alacranite (As8S9) (P2/c): calculated and measured properties

Volume. In the lab it is 24.85 Å³/atom (diffraction) and 25.21 Å³/atom (diffraction). Calculations give 25.17 Å³/atom with r²SCAN+rVV10.

Density. Experiment gives 3.43 g/cm³ (alacranite, directly measured). Calculations give 3.45 g/cm³ with r²SCAN+rVV10.